First-principles data

When unstrained BAs (F-43m) is measured, the volume is 13.63 Å³/atom (diffraction). Calculations on cubic BAs (+3% axial strain in the [001] direction) with PET-MAD-S 1.6 (machine-learned potential) yield a cell volume per atom of 14.0 Å³ per atom.
With r2SCAN+rVV10, we obtain for orthorhombic Nb₃TiCN₂ in Immm, no. 71 a cell volume per atom of 11.9 Å³ per atom.
Calculations on tetragonal Rb₂AlH₅ in P4/mmm, no. 123 with SCAN yield a cell volume per atom of 17.1 Å³ per atom.
Calculations on tetragonal Pb₃Sn₂SeTe₄ in I4mm, no. 107 (at p = 3 GPa) with DFT-r2SCAN yield a cell volume per atom of 30.9 Å³ per atom.
Calculations on tetragonal Y₈Si₅C in I-4, no. 82 with DFT-r2SCAN yield a cell volume per atom of 23.3 Å³ per atom.
Calculations on Hf3Se4Te2 in P-3m1 with rev-vdW-DF2 yield a cell volume per atom of 27.2 Å³ per atom.
Calculations on tetragonal TlCuTe in P4/nmm, no. 129 with DFT (LDA) (remark: doubtful: it relaxed to a cell whose proportions differ from the given one's by over 8%) yield a cell volume per atom of 23.0 Å³ per atom.
With DFT-PBEsol, we obtain for LiNbO3-type ZnTiO3 in R3c (+3% biaxial strain in the (0001) plane) a cell volume per atom of 10.5 Å³ per atom.